{"compound": "HoTi2Ga4", "space_group": "I4/mmm", "method": "r2SCAN", "V/N [A^3/atom]": 18}
{"compound": "Sr2Cu3O4I2", "space_group": "I4/mmm", "method": "r2SCAN+U", "V/N [A^3/atom]": 20}
{"compound": "CaSbAs", "space_group": "Cmcm", "method": "r2SCAN+rVV10", "V/N [A^3/atom]": 26}
{"compound": "Zr5CoRu4", "space_group": "P4/mmm", "method": "r2SCAN", "V/N [A^3/atom]": 17}
{"compound": "Y4NiCu3", "space_group": "Pm", "method": "r2SCAN", "V/N [A^3/atom]": 21}
{"compound": "Ir5CuGa4", "space_group": "P4/mmm", "method": "r2SCAN", "V/N [A^3/atom]": 14}
{"compound": "CeCuBr6", "space_group": "C2/m", "method": "r2SCAN+rVV10", "V/N [A^3/atom]": 31}
{"compound": "Sc8RhIn3", "space_group": "P6_3mc", "method": "r2SCAN", "V/N [A^3/atom]": 22}
{"compound": "SrHo2CuO5", "space_group": "Pnma", "lab value": "volume = 13.27 Å³/atom (diffraction)", "method": "r2SCAN", "V/N [A^3/atom]": 13}
{"compound": "AgMn2Se4", "space_group": "Fd-3m", "method": "r2SCAN", "V/N [A^3/atom]": 22}
{"compound": "C3H6MnN4O4", "space_group": "Pca2_1", "lab value": "volume = 9.63 Å³/atom (293 K, diffraction)", "method": "r2SCAN+rVV10", "V/N [A^3/atom]": 9}
{"compound": "Co4Ga", "space_group": "I4/m", "method": "r2SCAN", "V/N [A^3/atom]": 11}
{"compound": "ordered Hf0.8Zr0.2C", "space_group": "I4/m", "method": "r2SCAN", "V/N [A^3/atom]": 13}
{"compound": "FeRh12B6", "space_group": "Im-3", "method": "r2SCAN", "V/N [A^3/atom]": 11}
{"compound": "C4H11B10ClNO3Re", "space_group": "P1", "lab value": "volume = 11.08 Å³/atom (110 K, diffraction)", "method": "r2SCAN+rVV10", "V/N [A^3/atom]": 11}
{"compound": "InSbTe2", "space_group": "P4/mmm", "method": "r2SCAN+rVV10", "V/N [A^3/atom]": 30}